Computed values

## (Ca, Zr) co-doped layered hexagonal GaN with 16.7% Ca and 16.7% Zr on the cation sites, layers held flat, fully relaxed, single Ga$_{32}$Ca$_{8}$Zr$_{8}$N$_{48}$ SQS
DFT (LDA) results
remark: not checked against measurements
lattice constant a: 3.474 Å
lattice constant c: 4.622 Å

## gaseous Zr(OEt)4, name: tetraethoxozirconium
ωB97M-V//ωB97X-D3(BJ) results
remark: the ion is at best metastable
Zr 4d share of the extra electron's orbital in the relaxed anion: 61 %
Zr 5s share of the extra electron's orbital in the relaxed anion: 29 %
O 2p share of the extra electron's orbital in the relaxed anion: 5 %
root-mean-square radius of the extra electron's orbital in the relaxed anion: 2.0 Å

## In-Ga-Zn oxide (amorphous, 4:1:1 metal atomic ratio), H that isn't a hydroxyl's at an O vacancy holding one H (charge 0; with one electron trapped on metals)
DFT-r2SCAN results
remark: not checked against measurements; a learned potential made the glass; such forms are almost never the stable ones; most sites may ionize in a larger cell; some sites aren't minima in HSE06; some sites ionize in HSE06
isotropic ¹H hyperfine coupling (mean over 7 sites): 36 MHz
isotropic ¹H hyperfine coupling (lowest of 7 sites): 9 MHz
isotropic ¹H hyperfine coupling (highest of 7 sites): 97 MHz
scatter (1σ) of the isotropic ¹H hyperfine coupling (over 7 sites): 31 MHz

## the product complex of the gas-phase silylation InF3 + SiH4 → In(SiH3)F2 + HF, singlet
PBE0-D3(BJ)//ωB97X-D3(BJ) results
remark: not checked against measurements
enthalpy at 298 K relative to the separated reactants: -92.0 kJ/mol

## the gas-phase ion-pair formation e⁻ + MgHCl → MgH⁺ + Cl⁻ + e⁻
PBE0-D3(BJ)//ωB97X-D3(BJ) results
remark: not checked against measurements
thermochemical threshold energy at 0 K: 8.29 eV

## α-Al$_{2}$O$_{3}$(0001) slab with a fluorinated surface holding 10.2 F per nm², reaction Al* + PMe3(g) → Al(PMe3)* at a top Al atom (originally bonded to 3 F and 3 O), on a reconstructed surface, cell area 1.37 nm²
HSE06-D3(BJ)//r2SCAN+rVV10 results
remark: not checked against measurements; a state may be metastable; the starting site has a lower form; the surface has many rebuilt forms, and lower ones may exist
reaction energy of the ligand's uptake: -2.25 eV

## In-Ga-Zn oxide (amorphous, 2:1:1 metal atomic ratio), In atom (bonded to 6 O at 2.06 to 2.42 Å), undefected host, quenched structure no. 4
DFT-r2SCAN results
remark: such values missed their lab check, which had only other elements; a learned potential made the glass
quadrupole coupling C_Q of ¹¹⁵In: -277 MHz
field-gradient asymmetry η: 0.66

## amorphous oxide of In and Zn in the atomic ratio 1:3, O atom (neighbours In at 2.11 Å (which has 5 O), In at 2.16 Å (6 O), In at 2.23 Å (6 O), Zn at 2.26 Å (4 O), Zn at 2.34 Å (5 O); 2.33 Å from the defect) at interstitial H (charge -1; as H on metal; nearest metals Zn at 1.7 Å, Zn at 1.7 Å, In at 2.6 Å, Zn at 2.8 Å and Zn at 3.0 Å)
HSE06 on r2SCAN geometries results
remark: such values missed their lab check; a learned potential made the glass; usually not the lowest form at this charge; includes a lasting rearrangement of the glass
quadrupole coupling C_Q of ¹⁷O: -1.77 MHz
field-gradient asymmetry η: 0.54

## C14 Laves phase Os$_{2}$Lu
RPBE + Boltzmann transport results
remark: the same calculation in r2SCAN missed its lab check; the mean free path is too short for Boltzmann transport to be reliable
phonon-limited resistivity at 673 K (along a): 241 μΩ cm
phonon-limited resistivity at 673 K (along c): 104 μΩ cm
phonon-limited resistivity at 673 K (averaged over directions): 168 μΩ cm

## the aqueous cleavage of the Si-Cl bond of SiH(SiH3)2-Cl (a cluster model of silicon after a halogen's etch) by OH⁻, 3 further explicit waters, etchant at 1 mol/L, direct path with no adduct
DLPNO-CCSD(T)/CBS//B3LYP-D4 plus ωB97M-V/SMD solvation results
remark: this method missed its lab check; no saddle was found, so a constrained structure stands in for it; in ωB97M-V/SMD it lies below a neighboring minimum, so is no barrier from that side
Gibbs energy of the transition state relative to the separated reactants (Si-O forms, Si-Cl breaks and H transfer, 25 °C): 39.2 kJ/mol

## isolated neutral Br–Ba atom pair, lowest state found, E(AB) − E(A) − E(B)
scalar-relativistic ωB97M-V results
remark: not checked against measurements
interaction energy (1.3 Å apart): 82.15 eV
interaction energy (1.4 Å apart): 57.37 eV
interaction energy (1.5 Å apart): 39.92 eV
interaction energy (1.6 Å apart): 27.27 eV
interaction energy (1.8 Å apart): 11.80 eV
interaction energy (2 Å apart): 3.651 eV

## a 3-layer stack of MoSi2N4 in AbBcBbA BcCaCcB CaAbAaC stacking, sites lettered from the bottom, anions in capitals
DFT (LDA) results
remark: not checked against measurements
valence band maximum relative to the vacuum above: -5.271 eV
conduction band minimum relative to the vacuum above: -3.813 eV

## the gas-phase dissociation TiCl4(NH3)⁺ → TiCl4 + NH3⁺
ωB97M-V//ωB97X-D3(BJ) results
remark: not checked against measurements
dissociation energy at 0 K: 0.91 eV

## first intermediate in the aqueous cleavage of the Si-O bond of Si(OSiH3)(OH)2-OSiH3 (a cluster model of SiO2) by water (helped by NH4⁺), 3 further explicit waters, etchant at 1 mol/L, associative path; at this point: adduct
ωB97M-V/SMD//B3LYP-D4 results
Si-O Wiberg bond order (bond to the leaving group): 0.59
intrinsic atomic orbital charge on the central Si: 1.88 e
intrinsic atomic orbital charge on the leaving O: -1.01 e

## wurtzite AlN with Be on 8.33% of the cation sites and O on 8.33% of the anion sites, stress-free, one quasi-random Al44Be4N44O4 cell, single domain
DFT-HSE06 results
remark: the same calculation in r2SCAN+rVV10 missed its lab check
piezoelectric constant d33: 5.4 pm/V
piezoelectric constant d31: -2.0 pm/V
piezoelectric constant d15: -2.1 pm/V
piezoelectric constant d33,f of a clamped film (along c): 4.34 pm/V

## α-PbO2-type TiO2 with 1 Y for Ti and 1 Sb for Ti in 8 formula units, lowest arrangement found, stress-free
r2SCAN+rVV10 results
remark: this method missed its lab check; these methods wrongly put other TiO2 phases below rutile; the α-PbO2-type cell's phonons weren't tested
energy relative to the rutile phase: -68.0 meV per formula unit

## amorphous WN with one added Ge atom, atom relaxed after insertion at the largest voids, unweighted mean over sites
RPBE on r2SCAN geometries results
remark: not checked against measurements; a learned potential made the glass
solution energy (against bulk Ge): 1.41 eV

## a-InGaZnO$_{4}$ with 6.9 OH/nm², reaction O-ZrCl3* + H2O → O-ZrCl2(OH)* + HCl (co-reactant's ligand exchange; following O-H* + ZrCl4 → O-ZrCl3* + HCl; the grafted Zr is bonded to one O and one OH of the surface), 1.16 nm² surface cell
transition-state theory on ωB97M-V//r2SCAN+rVV10 results
remark: r2SCAN+rVV10 missed its lab check on barriers; a higher saddle may lie on the way; one patch of a glass that a learned potential made; other bonds change too; the products lie above the transition state; the reference surface relaxed to a lower form
log10 of the rate constant of crossing the barrier in s⁻¹ (from the adsorbed state, 400 °C): 6.5

## In(NMe2)3 adsorbed on α-cristobalite SiO2(101) with 4.9 single silanols per nm², coverage 0.61 per nm², reacted: InC6H20N3 (with H2 from the surface, on O)
r2SCAN+rVV10 results
net Bader charge on the adsorbate's original atoms: 0.79 e
vacuum level shift on adsorption: -1.54 eV

## amorphous Ga2O3, Ga atom (bonded to 4 O; 2.39 Å from the defect) at an O vacancy holding two H (charge +2; as one H on metal and a hydroxyl; the missing O was bonded to 3 Ga; nearest metals Ga at 1.8 Å, Ga at 1.8 Å, Ga at 2.6 Å, Ga at 3.1 Å and Ga at 3.5 Å)
DFT-r2SCAN results
remark: not checked against measurements; a learned potential made the glass; without the cell's charged background, about 0.2 eV higher per unit of positive charge; with the core hole its sign may differ
initial-state Ga 1s binding-energy shift (relative to its element's mean in the defect-free film): 0.63 eV
initial-state Ga 1s binding-energy shift (relative to the same atom without the defect): 0.44 eV

## F-43m InAs containing 5.6×10²⁰ cm⁻³ of Te_As defects (3.12% of As sites), periodically arranged neutral impurities, cell dimensions from r2SCAN+rVV10 for the undoped crystal, no spin-orbit interaction
LAK on r2SCAN geometries results
remark: the same calculation in HSE06 missed its lab check; the sampled k-points may miss some valleys
rise of the absorption edge (undoped host with as many electrons in jellium): 1.282 eV
optical effective mass (undoped host with as many electrons in jellium): 0.251 m_e
unscreened plasma energy (undoped host with as many electrons in jellium): 1.75 eV

## Si(111) with a single hydrogen atom chemisorbed on each first-layer silicon atom, etch step (*Si)3Si• + XeF2(g) → (*Si)3SiF + XeF(g) (the dangling bond taking F from XeF2), 1.15 nm² surface cell
r2SCAN+rVV10 results
remark: its k-points omit Γ, so the gap may be too wide
highest occupied level of the slab (before the step, relative to vacuum): -5.06 eV
lowest unoccupied level of the slab (before the step, relative to vacuum): -3.96 eV

## isolated neutral V–Cu atom pair, lowest-lying state found, classical elastic scattering, repulsive part of the interaction, vs. relative kinetic energy
scalar-relativistic r2SCAN results
remark: not checked against measurements
momentum-transfer cross section (at 100 eV): 3.18 Å²
momentum-transfer cross section (at 300 eV): 1.94 Å²
momentum-transfer cross section (at 1000 eV): 1.04 Å²
momentum-transfer cross section (at 3000 eV): 0.542 Å²

## Rh2Al9 [P21/c]
rev-vdW-DF2 results
volume: 16 Å³/atom
experiment: volume = 16.11 Å³/atom (diffraction)